DFT results

kesterite Cu<sub>2</sub>ZnSnSe<sub>4</sub> (#82) was studied in DFT-r2SCAN, where its cell volume per atom equals 23.1 A^3/atom. Experiment gives Cu2ZnSnSe4 (I-42m) a volume of 22.93 Å³/atom (diffraction).
ordered Cd<sub>0.8</sub>Mg<sub>0.2</sub>Te (#160) was studied in DFT-r2SCAN, where its cell volume per atom equals 35.0 A^3/atom.
KNaZnTe<sub>2</sub> (#119) was studied in vdW-DF3-opt1, where its B<sub>0</sub> equals 22 GPa.
Within PBEsol+DMFT, CrFe<sub>2</sub>ScN (#123) (using the MoFe<sub>2</sub>ScN cell parameters) is found to have a largest long-lived d-shell local moment in the paramagnetic state of 2.560 Bohr magnetons and an instantaneous d-shell moment (maximum over sites) of 3.079 Bohr magnetons.